DFT results

crystal	space group	case	functional	remark	result	experiment
RbSc5Te4Se4	Cm	+2.4% biaxial strain in the (001) plane	PBEsol	-	theoretical E$_{gap}$ 0.51 eV	-
Heusler AlCo$_{2}$Nb	-	120° spin spiral	PBEsol	-	N(E) within ~0.4 eV of E$_{F}$ 0.904 states/eV per atom; maximum local spin moment 0.778 μB; energy relative to the state initialized with parallel spins 56.74 meV per Co atom	AlCo2Nb (Fm-3m): ordered moment = 0.67 μB (for Co)
InLi$_{2}$AgF$_{6}$	R3	-	SevenNet-0 (machine-learned potential)	-	mean atomic volume 13.2 Å3/atom	-
1T-SiTe$_{2}$	P$\bar{3}$m1	-	r²SCAN+D3(BJ)	-	N(E) within ~0.2 eV of E$_{F}$ 0.397 states/eV per atom; ⟨v$_{F}$⟩ 5.154 10⁵ m/s	-
In$_{5}$Ag	I4/mcm	-	SevenNet-l3i5 (machine-learned potential)	-	ΔE$_{f}$ -0.01 eV per atom	-
NiPtSr$_{2}$O$_{6}$	R$\bar{3}$	-1.5% biaxial strain parallel to (11$\bar{2}$0), zero out-of-plane strain	HSE06	-	theoretical E$_{gap}$ 0.64 eV	-
CoNi2Si4	R-3m	-	r2SCAN	-	mean atomic volume 12.7 Å3/atom	-
Sr2Ca2Bi2Se	I4/mmm	-	r2SCAN	-	mean atomic volume 36.0 Å3/atom	-
Ba2PtFeZn6	Fm-3m	-	PBEsol+DMFT	-	largest long-lived d-shell local moment in the paramagnetic state 0.249 μB; largest instantaneous d-shell moment m$_{inst}$ 1.667 μB; quasi-particle mass in units of the bare band mass 1.126	-
Ca$_{3}$SiO	Imma	under uniaxial strain of -2% in the [100] direction	HSE06	-	theoretical E$_{gap}$ 0.55 eV	unstrained Ca3SiO (Imma): band gap = 0.87 eV (powder, diffuse reflectance)
PbFeCu	P4/nmm	-	HSE06	-	N(E) within ~0.2 eV of E$_{F}$ 0.410 states/eV per atom; spin polarization near the Fermi level -39.36 %; maximum local spin moment 3.141 μB	-
Zr$_{2}$HfBa$_{3}$As$_{6}$	C2/m	-	r2SCAN	-	ΔE$_{f}$ -1.32 eV per atom	-
Ni$_{2}$CoSi$_{2}$	I4/mmm	constrained to the WNi$_{2}$Si$_{2}$ lattice	WC	-	magnetization M 0.17 μ_B/atom	-
ordered Ca$_{3}$Sn$_{0.5}$Si$_{0.5}$O	P4/mmm	biaxial ε$_{∥}$ = +2.4%, (110) plane	SevenNet-l3i5 (machine-learned potential)	-	E$_{strained}$ − E$_{unstrained}$ 7.739 meV atom⁻¹; average in-plane stress (tensile positive) 2.234 GPa	-
Cu$_{4}$Ni	P4$_{2}$/m	-	PBEsol	-	mean atomic volume 11.1 Å3/atom	-
FeMn2Si2	Immm	on the lattice of FeTi2Si2	PBEsol	-	longitudinal wave velocity of the polycrystalline aggregate 5.218 km s⁻¹; polycrystalline transverse sound velocity 3.015 km s⁻¹; Debye temperature (elastic) 418.2 K	-
C$_{20}$H$_{18}$	C2	+3.6% biaxial strain parallel to (001), zero out-of-plane strain	r²SCAN+D3(BJ)	-	hole conductivity effective mass (directional harmonic mean) 3.525 m₀; E$_{strained}$ − E$_{unstrained}$ 1.266 meV atom⁻¹; average in-plane stress (tensile positive) 0.563 GPa	-
monoclinic Ga$_{2}$S$_{3}$	Cc	-	GLLB-SC	-	hole conductivity effective mass (directional harmonic mean) 0.928 m₀	-
Sc$_{2}$GeAt$_{2}$	R$\bar{3}$m	biaxial ε$_{∥}$ = -3%, (0001) plane	rev-vdW-DF2	-	mean atomic volume 28.2 Å3/atom	-
Na2ScBiSe2S2	P2/m	-	optPBE-vdW	-	hole conductivity effective mass (directional harmonic mean) 0.455 m₀	-
LaSiNbO$_{6}$	P$\bar{3}$1c	-	TM	-	ΔE$_{f}$ -3.03 eV per atom	-
Mo3RuCN	Imm2	+0.5% uniaxial strain along [100]	r2SCAN	-	distance from Ru to its farthest first-shell neighbor 2.146 Å; mean lateral strain ε$_{lat}$ -0.136 %	-
In$_{2}$B$_{2}$P$_{3}$As	P3m1	-	LDA	doubtful	N(E) within ~0.2 eV of E$_{F}$ 0.407 states/eV per atom	-
AlZn$_{2}$Au$_{4}$	I4/mmm	-	r2SCAN	-	N(E) within ~0.2 eV of E$_{F}$ 0.276 states/eV per atom	-
FeTi$_{3}$	P6$_{3}$/mmc	-	HSE06	-	mean atomic volume 15.1 Å3/atom	-
TiNbRu4Co2	Pmm2	-	r2SCAN	-	density ρ 10.28 g/cc; mean nearest-neighbour distance 2.626 Å; a-axis lattice constant 3.758 Å; lattice parameter b 3.782 Å; cell parameter along the c axis 7.536 Å; avg. NN distance at the Ti site (12 neighbors) 2.680 Å	-
CrPd4Au3	I4/mmm	-	PET-OMat-S (machine-learned potential)	-	ΔE$_{f}$ -0.10 eV per atom	-
C$_{4}$H$_{10}$N$_{2}$O$_{4}$	P2$_{1}$/c	-	r²SCAN+D3(BJ)	-	a-axis lattice constant 3.598 Å; lattice parameter b 7.992 Å; cell parameter along the c axis 11.35 Å; density ρ 1.530 g/cc; mean nearest-neighbour distance 1.112 Å; β (conventional cell) 93.45 °	-
Te2SeSO8	Cm, monoclinic	-0.8% uniaxial strain along [100]	mBEEF	-	hole conductivity effective mass (directional harmonic mean) 3.404 m₀	-
C$_{4}$H$_{9}$PO$_{4}$S	Pc	under uniaxial strain of +2% in the [001] direction	r²SCAN+D3(BJ)	-	a-axis lattice constant 7.115 Å; lattice parameter b 5.042 Å; cell parameter along the c axis 13.31 Å; density ρ 1.504 g/cc; mean nearest-neighbour distance 1.246 Å; distance from sulfur to the closest atom in its first coordination shell 1.798 Å	-
Sr2Mn2OSe2F2	I4/mmm	spins alternating (101) planes	r2SCAN	-	mean atomic volume 18.0 Å3/atom	-
B2 NiMn	-	-	r2SCAN	-	mean atomic volume 12.5 Å3/atom	volume = 13.23 Å³/atom (diffraction)